Simulation summary

Calculations on 211 MAX phase vanadium aluminum carbide with r²SCAN+rVV10 yield a formation enthalpy of -0.60 eV atom⁻¹. In experiments on V2AlC (P63/mmc), the formation enthalpy is -188 kJ/mol, or -0.488 eV per atom (give or take 0.037, at 298 K, from a reaction's equilibrium temperature).